DFT results

At the DFT-r2SCAN level, monoclinic TlAsTe2 (space group P2/c, #13) shows an electronic dielectric permittivity εel (r2SCAN meta-GGA) of 25.24.

At the DFT-r2SCAN level, trigonal Cu2SeI (space group P-3m1, #164) shows a heat of formation of -0.09 eV/atom.

According to DFT-r2SCAN, beta-NaN3 has a heat of formation of -0.13 eV/atom. Measurements on it find a formation enthalpy of 21.3 kJ/mol (at 298 K).

At the time-dependent r2SCAN level, trigonal UBe14C8 (space group P-3m1, #164) shows a main peak position of the TDDFT energy-loss function of 22.7 eV.

According to r2SCAN+rVV10, monoclinic TeCl2 (space group C2, #5) has a heat of formation of -0.48 eV/atom.

At the vdW-DF-cx level, monoclinic K3OBr (space group C2/m, #12) shows a heat of formation of -1.37 eV/atom.

According to DFT-r2SCAN, rhombohedral NaAgNb2O6 (space group R3, #146) has an e33,max of 6.32 C/m2, a maximum longitudinal piezoelectric coefficient d33 of 121.0 pC/N, a maximum piezoelectric voltage constant g33 of 96.6 mV m/N, a largest shear component of the piezoelectric tensor dij of 242.0 pC/N, a hydrostatic piezoelectric charge coefficient of 15.2 pC/N and a max. k_t² of 38.0 %.

At the r2SCAN+rVV10 level, antifluorite K2O (space group Fm-3m) shows a V/N of 21.1 Å^3/atom. In experiments on it, the volume is 22.22 Å³/atom (diffraction).